DFT results

HSE06 gives Cu₂SrO₂ (I4₁/amd) a calculated electronic band gap of 3.23 eV. In the lab, it shows a band gap of 3.2 eV (p-type).
SevenNet-l3i5 (machine-learned potential) gives GaAuZr₆ (Pm3̄) (remark: without LO-TO splitting) a maximum zone-center phonon frequency (no LO-TO splitting) of 188 cm^-1.
PBEsol gives ZrHfPb₂O₆ (P1) (at 1.5 GPa) an a of 4.114 angstrom, a lattice constant b of 5.810 angstrom, a cell parameter along the c axis of 5.874 angstrom, a ρ_calc of 9.227 g/cm³, a mean nearest-neighbour distance of 2.115 angstrom and a shortest bond length from Zr to its first coordination sphere of 2.000 angstrom.
r²SCAN predicts that CsPSSe₂ (Immm) (+1.6% uniaxial strain along [100], other dimensions held) has an E(ε) − E(0) of 0.664 meV per atom and a stress along the uniaxial loading direction (positive for tension) of 0.363 GPa.
r2SCAN+D3(BJ) gives monoclinic scandium oxide a one-third of the trace of the high-frequency dielectric tensor of 4.629 and a n∞ (orientational average) of 2.151. In the lab, Sc2O3 (Ia-3) shows an electronic permittivity of 4 (from n squared) and a refractive index of 1.88 (at 550 nm).
LDA predicts that TlNaRb₂I₄ (P2/m) has a lowest q = 0 optical phonon frequency ν_opt (minus sign if imaginary) of 22.25 cm^-1, a one-third of the trace of the high-frequency dielectric tensor of 3.855 and a n∞ (orientational average) of 1.964.
PBEsol predicts that zinc-blende aluminum phosphide (F4̄3m) (-1% biaxial strain in the (110) plane) has a volume of 20.2 Å³ per atom.
PET-OMAD-S (machine-learned potential) gives Zr2InAl (P4/mmm) a volume of 20.0 Å³ per atom.
PBEsol gives thortveitite-type manganese pyroarsenate (remark: not the ground state) a largest single-site spin moment (m_max) of 4.252 Bohr magnetons.
r²SCAN predicts that ZnMgO₂ (P4/nmm) has an a of 2.999 angstrom, a cell parameter along the c axis of 8.475 angstrom, a ρ_calc of 5.303 g/cm³, a mean nearest-neighbour distance of 2.101 angstrom, a shortest bond length from Zn to its first coordination sphere of 2.120 angstrom and a d_max from Zn to its first coordination shell of 2.144 angstrom.
r²SCAN gives φ-In₂Ag (I4/mcm) (-3% biaxial strain in the (001) plane, other dimensions held) (remark: without LO-TO splitting) a maximum zone-center phonon frequency (no LO-TO splitting) of 180 cm^-1.
r²SCAN gives In3Al2As5 (Imm2) a lowest q = 0 optical phonon frequency ν_opt (minus sign if imaginary) of 50.84 cm^-1, an average lattice thermal conductivity at 300 K of 16.68 W m-1 K-1 and an isotropic average of the lattice thermal conductivity tensor at 300 K in the absence of isotopic disorder of 16.71 W m-1 K-1.
HSEsol predicts that Mg₄SSeTe₂ (Cm) has a volume of 28.3 Å³ per atom.
PBEsol gives AlGa₃PAs₃ (R3m) (on the lattice of In3AlPAs3) a mean nearest-neighbour distance of 2.547 angstrom and a mean distance d_avg of the 4 nearest atoms from the Ga site of 2.565 angstrom.
MACE-MPA-0 (machine-learned potential) predicts that Lu₄Sr₂BaO₉ (R3) has a compression modulus of 116 GPa.
HSE06 predicts that TiLiRbF₆ (P312) has a volume of 16.2 Å³ per atom.
r²SCAN predicts that Zn₄SSe₃ (R3m) has a lowest q = 0 optical phonon frequency ν_opt (minus sign if imaginary) of 45.11 cm^-1, an average lattice thermal conductivity at 300 K of 14.61 W m-1 K-1, a lattice thermal conductivity κ⊥ (normal to c) at 300 K of 15.16 W m-1 K-1 and an isotropic average of the lattice thermal conductivity tensor at 300 K in the absence of isotopic disorder of 15.33 W m-1 K-1.
LDA gives Ag₃HF₂ (P3̄m1) a volume of 11.8 Å³ per atom.
r2SCAN+rVV10 predicts that In₄AuPd (P4/mmm) has a formation enthalpy of -0.39 eV/atom.
MACE-MPA-0 (machine-learned potential) gives iron platinum (Amm2) a formation enthalpy of -0.16 eV/atom. Experimentally, FePt (P4/mmm) has a formation enthalpy of -45.9 kJ/mol, or -0.238 eV per atom (give or take 0.02).
HSE06 predicts that GaInNAs (R3m) (-2% biaxial strain in the (0001) plane) has an average in-plane stress (tensile positive) of -3.699 GPa.
r²SCAN predicts that SnGaK (P6₃/mmc) has a volume of 32.9 Å³ per atom.
r2SCAN+SOC predicts that cesium hexabromotungstate(V) (R3̄m) (+3% biaxial strain in the (0001) plane) has a calculated electronic band gap of 0.00 eV.
r2SCAN+SOC gives CsBaGaCl6 (P312) a volume of 37.1 Å³ per atom.